Compound & Space group & System & Method & Result & observed \\
\hline
RuIr4 & I4/m & (110) surface, 8.5 Å film & r²SCAN & nearest-neighbor distance averaged over all atoms 2.603 angstrom; vertical distance between the film's topmost and bottommost nuclei 7.391 angstrom; min. internuclear distance 2.572 angstrom & - \\
B3 magnesium telluride & - & germanium atom occupying a magnesium lattice site (Ge$_\text{Mg}$), 1 in 27 & BLYP & calculated maximum gap around the Fermi energy 1.700 eV; calculated gap between the highest occupied and lowest unoccupied levels 1.700 eV & undoped MgTe (F-43m): band gap 3.6 eV \\
BaSrNCl & R3m & (11-20) surface plane, 15.7 Å film & optB88-vdW & valence band maximum below the vacuum level 2.80 eV & - \\
MgTaRuCo & F-43m & neutral tantalum vacancy (V$_\text{Ta}$), 32-atom cell & TM & electronic DOS in a window of about ±0.4 eV centered on the Fermi energy 0.556 states/eV per atom & - \\
Cs$_2$IBr$_3$F$_2$ & I4mm & - & HSE06 & CBM effective mass 0.47 m_0 & - \\
Bi$_2$Sb$_2$Te$_3$ & R-3m & - & r²SCAN & a 4.392 angstrom; unit cell dimension c 43.26 angstrom; crystallographic density D$_x$ 7.198 g/cm3; nearest-neighbor distance averaged over all atoms 3.057 angstrom; min. internuclear distance 3.031 angstrom & - \\
MgCdZn$_2$O$_4$ & I-4m2 & (100) surface plane, 8.8 Å film & r²SCAN & EA 3.52 eV & - \\
CsCaSbCl$_6$ & P312 & (11-20) surface plane, 10.5 Å film & GGA-PBEsol & surface energy per unit area 0.19 J m⁻² & - \\
Ge$_3$Te$_4$ & R-3m & lead atom occupying a germanium lattice site (Pb$_\text{Ge}$) (site 1 of 2), 1 in 12 & r2SCAN+rVV10 & average distance from the dopant site to its 6 nearest neighbors 3.048 angstrom & - \\
Y$_2$Rh$_3$GaGe$_4$ & P-4m2 & neutral rhodium vacancy (V$_\text{Rh}$) (4-fold site), 30-atom cell, from the pure elements & MACE-MPA-0 (machine-learned potential) & formation energy E$_f$ 1.27 eV & - \\
TaSn$_2$Se$_6$ & C2/m & 2D sheet, 1 layer & HSE06+D3(BJ) & work function Φ 5.32 eV & - \\
La$_3$RuIn & - & slab cut parallel to the (10-10) plane, about 13 Å thick (on the ordered crystal's own axes) & HSE06 & calculated E$_g$ 0.00 eV & - \\